Calculated properties

crystal, space group, case, experimental value, theory, remark, result
B2AsSb, P3m1, biaxially strained by -1.6% in the (0001) plane, -, PBE, -, lowest ω_opt(Γ) (< 0 if imaginary) 108.4 cm⁻¹
MnFe2Ni3, C2/m, biaxially strained by -1.5% in the (100) plane, -, MEAM (force field), -, atomic volume 11.4 Å³ per atom
SnSiGe2, P31m, -, -, PBEsol, -, formation enthalpy 0.09 eV per atom
Eu2Ag2Cd, P4/mbm, -, -, PBE+U, -, formation enthalpy -0.32 eV per atom
MnNiCl4, Cmmm, +1.5% shear strain between [001] and [010], -, HSE06, -, calculated band-gap energy 2.82 eV
Pd5Hg, P3m1, -, -, PET-OMAD-S (machine-learned potential), -, VRH shear modulus G 33.34 GPa; Young's modulus E in the Hill approximation 93.98 GPa; C11 205.7 GPa; C12 159.5 GPa; C13 140.4 GPa; C33 273.9 GPa
hexagonal sodium antimonide, -, -, "band gap = 1.1 eV (hexagonal, Na3As type, n-type)", HSE06@PBE, -, calculated band-gap energy 1.02 eV
CrN, I4/mmm, +1% biaxial strain in the (001) plane, -, LDA, -, magnetization M 0.00 μ_B/atom
Mg2CdZn3Se6, P3m1, -, -, PBEsol, -, effective mass of electrons 0.12 m₀
TaVO5, Pm, -, -, PBE, -, formation enthalpy -2.49 eV per atom
Fe4N, P-43m, -, "formation enthalpy = -11.1 kJ/mol (cubic, 298 K)", r2SCAN, doubtful: it includes the strain energy of another functional's geometry, formation enthalpy 0.38 eV per atom
NaMnVF6, P42nm, "(001) in-plane biaxial strain of +1%, no out-of-plane cell relaxation", -, CHGNet 0.3.0 (machine-learned potential), -, "E_strained − E_unstrained 0.857 meV atom⁻¹; average in-plane normal stress (+ tensile, − compressive) 0.954 GPa"
Ag2InSn, P-6m2, uniaxial strain ε = -0.75% along [0001], -, PBE, -, ⟨ε⊥⟩ 0.346 %
beta-silicon nitride, -, -, "volume = 10.39 Å³/atom (200 K, diffraction)", r²SCAN+D4, -, atomic volume 10.3 Å³ per atom
TaNbV2N4, Pmm2, "(001) in-plane biaxial strain of +3%, no out-of-plane cell relaxation", -, r2SCAN, doubtful, density of states within about 0.2 eV of the Fermi energy 0.078 states/eV per atom
HfVN2, P4/mmm, ferromagnetic order, -, PBE, doubtful: it includes the strain energy of another functional's geometry, formation enthalpy -1.23 eV per atom
WMoO6, P4cc, "(110) in-plane biaxial strain of +2%, no out-of-plane cell relaxation", -, PBEsol, -, average nearest-neighbor distance 1.809 Å; d_min(O–first shell) 1.708 Å; maximum distance from O to its first-shell neighbors 1.918 Å
rock-salt titanium nitride, -, biaxially strained by +1.5% in the (001) plane, -, GFN1-xTB (tight binding), without LO-TO splitting, ω_max(Γ) 320 cm⁻¹
GeF2, P212121, -4.5% biaxial strain in the (100) plane, -, rVV10, -, calculated minimum direct band gap 4.320 eV
ScGe2SbS5, -, "two-dimensional (2D) nanosheet, uniaxial Δa/a0 = +2%, with a the shortest lattice vector", -, r2SCAN, doubtful, E_vac − E_VBM 6.64 eV
ZnCdAl, P4mm, -3% uniaxial strain along [110], -, LDA, -, density of states within about 0.2 eV of the Fermi energy 0.258 states/eV per atom; mean Fermi velocity ⟨vF⟩ 10.64 10⁵ m/s; E_strained − E_unstrained 5.620 meV atom⁻¹; uniaxial stress (tension positive) -3.730 GPa
ZrSSe, P3m1, uniaxial strain ε = -1.2% along [11-20], -, optB88-vdW, -, E_strained − E_unstrained 1.301 meV atom⁻¹; uniaxial stress (tension positive) -1.446 GPa
Fe2CoNi, Amm2, -, -, r2SCAN, doubtful: it relaxed to a cell whose proportions differ from the given one's by over 8%, calculated band-gap energy 0.00 eV
RhCd2, P4/mmm, -, -, MACE-MPA-0 (machine-learned potential), -, C44 45.28 GPa; Hill-averaged Poisson ratio 0.288; polycrystalline P-wave velocity 3.735 km/s; polycrystalline shear wave velocity 2.038 km/s; elastic Debye temperature θD 241.8 K